KMgAs (P4/nmm): calculated and measured properties

Lattice constant a
- calculated, r2SCAN meta-GGA: 4.546 Å
- calculated, DFT (PBE): 4.577 Å
- calculated, DFT (PBEsol): 4.525 Å
- expt.: 4.546 Å

Lattice constant c
- calculated, DFT (PBE): 7.869 Å
- calculated, DFT (PBEsol): 7.728 Å
- calculated, r2SCAN meta-GGA: 7.755 Å
- expt.: 7.716 Å